Simulation summary

SrBi$_{2}$O$_{6}$ (P$\bar{3}$1m, no. 162) | r²SCAN+rVV10, corrected for spin-orbit coupling | formation energy from the elements: -1.45 eV per atom
Ca$_{10}$Ge$_{16}$B$_{6}$O$_{51}$ (Pba2, no. 32) | r²SCAN+rVV10 | formation energy from the elements: -2.49 eV per atom
Hf$_{2}$InC MAX phase | PBE+D3 | cell parameter a: 3.298 Å | c-axis length: 14.733 Å [observed: a = 3.3, c = 14.73 Å (MAX phase)]
NaSi3BO8 (P-1) | PBE, Reuss's bound, as under hydrostatic pressure | bulk elastic modulus: 62 GPa [observed: bulk modulus = 69 GPa (reedmergnerite, single crystal, high-pressure X-ray diffraction)]
chalcopyrite MnGeAs$_{2}$, at the r2SCAN geometry | PBEsol with its own U and V | spin moment at the Mn site: 4.35 μB
CdSb (Pbca, no. 61) | r²SCAN+D3 | bulk elastic modulus: 49 GPa
rock-salt EuS | PET-OMat (a learned potential that was trained on PBE), at its own relaxed structure and not DFT's | mean atomic volume: 25.3 Å³ per atom [observed: volume = 26.58 Å³/atom (diffraction)]
enargite-type Cu$_{3}$PS$_{4}$ | DFT-r2SCAN | formation energy from the elements: -0.37 eV per atom
rock-salt PbSe (Fm$\bar{3}$m, no. 225), geometry: r2SCAN-rVV10 | G0W0 from HSE06 | calculated band-gap energy: 0.91 eV [observed: band gap = 0.27 eV (powder, diffuse reflectance)]
delafossite CuGaO2 (R-3m) | revPBE+D3 (remark: without LO-TO splitting) | top zone-centre optical mode: 699 cm⁻¹ [observed: highest zone-centre phonon = 729 cm⁻¹ (rhombohedral delafossite, Raman spectroscopy)]
Heusler Pd$_{2}$HfAl | rev-vdW-DF2 | formation energy from the elements: -0.82 eV per atom
Ca12Al14O33 (I-4), on the r2SCAN structure | DFT-HSE06 | calculated band-gap energy: 3.17 eV [observed: Ca12Al14O33 (I-43d): band gap = 6.5 eV (undoped insulator, to cage conduction band)]